ordered Cd0.5Hg0.5S0.5Se0.5 (No. 156) (-3% equibiaxial strain in (0001)) was studied in DFT-PBEsol, where its lattice constant a equals 4.110 Å, its lattice constant c equals 7.105 Å, its density equals 6.773 g/cm³, its mean distance to the nearest neighbour equals 2.540 Å, its shortest distance from Cd to its first shell of neighbours equals 2.511 Å and its longest distance from Cd to its first shell of neighbours equals 2.596 Å.
Fe1 Mg1 O2 (No. 47) (-0.5% equibiaxial strain in (001)) was studied in DFT-PBE, where its volume equals 9.8 Å³/atom.
Al1 In2 O6 Sc1 (No. 146) was studied in MS2, where its calculated smallest direct gap equals 2.916 eV.
ZnTe (P63mc) was studied in Stillinger-Weber (force field), where its volume equals 28.4 Å³/atom. Experiment gives ZnTe (F-43m) a volume of 28.22 Å³/atom (diffraction).
ordered In0.125Ga0.5Al0.375N (No. 8) (uniaxial [001] strain of +3%) was studied in SevenNet-0 (machine-learned potential), where its energy relative to the unstrained cell equals 7.831 meV/atom and its uniaxial stress, positive in tension equals 7.172 GPa.
YGaN2 (R-3m) was studied in DFT-PBE, where its static dielectric constant equals 62.6.
ordered CdS0.5Se0.5 (No. 24) (-1% equibiaxial strain in (001)) was studied in DFT-PBEsol, where its mean electron effective mass equals 0.08 m_e.
Within DFT-PBE, vacancy-ordered double perovskite K2SnBr6 (No. 225) (external pressure of 2 GPa) (remark: doubtful) is found to have a hole mass (harmonic mean over directions) of 1.038 m_e.
Within MACE-MPA-0 (machine-learned potential), Hf1 N6 Ru5 (No. 187) (remark: doubtful: it relaxed to a cell whose proportions differ from the given one's by over 8%) is found to have a formation energy of 0.23 eV/atom.
Within DFT-PBEsol, shandite-type Ni3Tl2S2 (+3% equibiaxial strain in (10-10)) is found to have a lattice constant c of 14.12 Å, a density of 8.992 g/cm³, a mean distance to the nearest neighbour of 2.319 Å, a shortest distance from Tl to its first shell of neighbours of 2.675 Å, a longest distance from Tl to its first shell of neighbours of 2.846 Å and a strain normal to the (10-10) plane of -2.743 %.
CuPt-ordered InSb0.5As0.5 (-2.4% equibiaxial strain in (0001)) was studied in DFT-PBEsol (remark: doubtful), where its density of states within about 0.2 eV of the Fermi level equals 0.036 states/eV per atom.
Within DFT-PBE, Li2 Mn1 O8 V3 (No. 160) (external pressure of 8 GPa) is found to have a lattice constant a of 5.709 Å, a lattice constant c of 14.45 Å, a density of 4.270 g/cm³, a mean distance to the nearest neighbour of 1.912 Å, a shortest distance from Li to its first shell of neighbours of 1.872 Å and a longest distance from Li to its first shell of neighbours of 2.051 Å.